Computed values

At the PBEsol level, orthorhombic ZnGeP2 (zinc germanium phosphide) (space group No. 39) shows a mean atomic volume of 19.9 A^3/atom. When ZnGeP2 (I-42d) is measured, the volume is 20.05 Å³/atom (diffraction).
At the rev-vdW-DF2 level, PbS3 (space group P21/m) (at 1.5 GPa) shows a mean atomic volume of 23.6 A^3/atom.
At the r2SCAN level, rhombohedral Lu6MoO12 (space group R-3) shows a mean atomic volume of 12.8 A^3/atom.
According to PBEsol, monoclinic CdZn2HgSe3Te (space group No. 8) (Cm order with 67% unlike pairs) has a mean atomic volume of 26.7 A^3/atom.
According to LDA+U, tetragonal CaHfPb2O6 (space group No. 99) has a mean atomic volume of 14.3 A^3/atom.
At the PBEsol level, AgInTe2 (space group I-42d) (+1% biaxial strain in the (100) plane) shows a mean atomic volume of 33.2 A^3/atom. In experiments on unstrained AgInTe2 (I-42d), the volume is 33.02 Å³/atom (diffraction).
According to PET-OMat-S (machine-learned potential), tetragonal Al2B3N3P2 (space group No. 119) has a mean atomic volume of 10.0 A^3/atom.
At the rigid-ion Morse (force field) level, columbite-type tin dioxide shows a mean atomic volume of 11.8 A^3/atom. Measurements on SnO2 (P42/mnm) find a volume of 11.92 Å³/atom (diffraction).